DFT results

Experimentally, unstrained Lu2O7Si2 (C2/m) has an optical gap of 7.15 eV (10 K, exciton peak in synchrotron VUV luminescence excitation). We ran DD-RSH-CAM+SOC on β-Lu<sub>2</sub>O<sub>7</sub>Si<sub>2</sub> (-1.5% biaxial strain in the (100) plane) and found that its calculated minimum direct band gap is 8.667 eV.
We ran HSE06 on AsCl<sub>5</sub>Fr<sub>2</sub> in I4mm, tetragonal (+0.75% biaxial strain in the (001) plane) and found that its calculated minimum direct band gap is 4.374 eV.
Experimentally, Bi2O3 (β, tetragonal, P-421c) at ambient pressure has a band gap of 2.58 eV. We ran DD-RSH-CAM on α-Bi<sub>2</sub>O<sub>3</sub> in P2<sub>1</sub>/c, monoclinic (at 5 GPa) and found that its calculated minimum direct band gap is 3.770 eV.
We ran TASK on CsNaHgSe2 in I-4m2 (on the lattice of CsNaHgTe2) and found that its calculated minimum direct band gap is 1.455 eV.
Experiment gives AgAlS2 (I-42d) at ambient pressure a band gap of 3.19 eV (single crystal, 300 K, thermoreflectance). When chalcopyrite AgAlS<sub>2</sub> (at 0.5 GPa) is calculated with PBEsol, the calculated minimum direct band gap is 1.839 eV.
We ran GW (G₀W₀@HSE06) on BaHfO<sub>8</sub>P<sub>2</sub> in C2/m, monoclinic and found that its calculated minimum direct band gap is 8.219 eV.
When Hf<sub>2</sub>S<sub>3</sub>Se<sub>3</sub>Sn in R3, rhombohedral is calculated with HSE06, the calculated minimum direct band gap is 1.663 eV and the orientationally averaged effective hole mass (harmonic average) is 0.344 mₑ.
When In4Al2As3Sb3 in P3m1 is calculated with HISS, the calculated minimum direct band gap is 0.494 eV and the orientationally averaged effective hole mass (harmonic average) is 0.165 mₑ.
When CuN<sub>2</sub>P in I-42d, tetragonal (-2.4% biaxial strain in the (110) plane) is calculated with PBEsol, the calculated minimum direct band gap is 1.939 eV.
In experiments on AlN (F-43m), the smallest direct gap is 5.93 eV (film, spectroscopic ellipsometry). We ran MGGAC on AlN in Fm-3m and found that its calculated minimum direct band gap is 7.358 eV.
We ran GW (G₀W₀@HSE06) on Ag2InBS4 in I-4 and found that its calculated minimum direct band gap is 2.661 eV.
When CaCd<sub>2</sub>Li<sub>2</sub>Te<sub>4</sub> in C2/m, monoclinic is calculated with HSE06, the calculated minimum direct band gap is 2.287 eV and the orientationally averaged effective hole mass (harmonic average) is 0.439 mₑ.